{"formula": "Hf(SeO4)2", "sg": "P-3m1", "xc": "r²SCAN+rVV10", "E(VB) − E(VB−1) [eV]": 0.00}
{"formula": "BaIr2Al2", "sg": "P4/nmm", "xc": "r2SCAN", "mean atoms-in-molecules (AIM) charge on Ba [e]": 1.24, "mean atoms-in-molecules (AIM) charge on Ir [e]": -2.46, "mean atoms-in-molecules (AIM) charge on Al [e]": 1.84}
{"formula": "Nb2V3Ni", "sg": "P6_3/mmc", "xc": "r2SCAN", "avg. Im ε_inter for λ from 800 to 2500 nm": 55}
{"formula": "C7H7Cl2CuNO", "sg": "P-1", "xc": "r²SCAN+rVV10", "net magnetization [μ_B/atom]": 0.1}
{"formula": "Na2MnSnS4", "sg": "C2", "xc": "r²SCAN+rVV10 shifted to the HSE06 gap", "refractive index nb at 589 nm": 2.29, "a-axis refractive index at 589 nm": 2.33, "refractive index at 589 nm normal to the ab plane": 2.44}
{"formula": "Sr2CaPN", "sg": "P4/mmm", "xc": "r2SCAN", "avg. Bader vol. (Sr) [Å³]": 19.6, "avg. Bader vol. (Ca) [Å³]": 15.2, "avg. Bader vol. (P) [Å³]": 47.0, "avg. Bader vol. (N) [Å³]": 19.3}
{"formula": "C4H12GaNO", "sg": "P2_1/c", "xc": "r²SCAN+rVV10", "volume per atom [Å³/atom]": 9, "expt.": "volume = 9.16 Å³/atom (153 K, diffraction)"}
{"formula": "CsYNiCl6", "sg": "P312", "xc": "r²SCAN+U+rVV10 shifted to the HSE06 gap", "long-wavelength refractive index": 1.66, "high-frequency dielectric constant ε∞": 2.76, "RI at 589 nm": 1.69, "birefringence Δn at long wavelengths": 0.012, "optical birefringence at 589 nm": 0.014, "Abbe no.": 39}
{"formula": "Rb3SrPb2F9", "sg": "P-3m1", "xc": "r2SCAN", "minimum Pb–F interatomic distance [Å]": 2.37, "minimum Sr–F interatomic distance [Å]": 2.37, "minimum Rb–F interatomic distance [Å]": 3.01}
{"formula": "KCu3O2(AsO4)2", "sg": "C2/m", "xc": "r2SCAN", "band-gap shift per unit pressure [meV/GPa]": -37.1, "computed volume deformation potential of the band gap aV [eV]": 1.75, "computed aV (lowest direct gap) [eV]": 1.49, "d ln M/d ln V": 0.03, "incompressibility K [GPa]": 47.1}
{"formula": "MgAgGa2", "sg": "P4/mmm", "xc": "r2SCAN", "heat of formation [eV atom⁻¹]": -0.1}
{"formula": "Na2LiAlSb2", "sg": "Ibam", "xc": "r²SCAN+rVV10", "hole effective mass along a [m₀]": 0.38, "hole effective mass along c [m₀]": 0.38, "hole effective mass along b [m₀]": 1.6}
{"formula": "Ca2FeTa2O8", "sg": "C2/c", "xc": "r²SCAN+U", "average spin moment ms per Fe site including the moments it induces [μB]": 4}
{"formula": "Sr2NiPt4Sb3", "sg": "P-4m2", "xc": "r2SCAN", "resistivity × MFP, worst axis [×10⁻¹⁶ Ω m²]": 40.3, "spin polarization of the current [%]": 26}
{"formula": "C16H9CrMnO7", "sg": "P-1", "xc": "r²SCAN+rVV10", "avg. Bader vol. (Cr) [Å³]": 8.9, "avg. Bader vol. (Mn) [Å³]": 8.5, "avg. Bader vol. (H) [Å³]": 5.8, "avg. Bader vol. (C) [Å³]": 10.2, "avg. Bader vol. (O) [Å³]": 19.1}
{"formula": "CaCuN", "sg": "C2/c", "xc": "HSE06", "computed bandgap [eV]": 1.5}